Simulation summary

We ran DFT-r2SCAN on Hf₄Zn₂O (C2/m, monoclinic) and found that its theoretical E_gap is 0.00 eV.

We ran DFT-r2SCAN on Nd₅Ga₂ (C2/c, monoclinic) (remark: 4f levels left out) and found that its theoretical E_gap is 0.00 eV.

When Sr₂O(CN₂) (C2/c, monoclinic) is calculated with rev-vdW-DF2, the theoretical E_gap is 3.26 eV.

We ran r2SCANh on YMoO3 (Pnma) and found that its theoretical E_gap is 2.53 eV.

When BaFe₂O₄ (Cmc2₁, orthorhombic) is calculated with DFT-HSE06, the theoretical E_gap is 4.68 eV.

We ran DFT-r2SCAN on CaZrSb (P4/nmm, tetragonal) and found that its theoretical E_gap is 0.00 eV.

We ran DFT-r2SCAN on Hf₃ON (R3c, rhombohedral) and found that its theoretical E_gap is 0.00 eV.

We ran DFT-HSE06 on BeZnGe2Sb4 (I-42m) and found that its theoretical E_gap is 0.00 eV.

We ran DFT-HSE06 on LaWN3 (R3c) and found that its theoretical E_gap is 1.99 eV. Experimentally, LaWN3 (R3c) has a band gap of 1.2 eV (powder).

We ran DFT-r2SCAN on Zr₆AlO (R3̄, rhombohedral) and found that its theoretical E_gap is 0.00 eV.

When YMg4Pd (Cmcm) is calculated with DFT-r2SCAN, the theoretical E_gap is 0.00 eV.

We ran DFT-HSE06 on spinel MgSc₂S₄ and found that its theoretical E_gap is 2.63 eV. Experiment gives it a band gap of 3.0 eV (powder, 300 K, optical).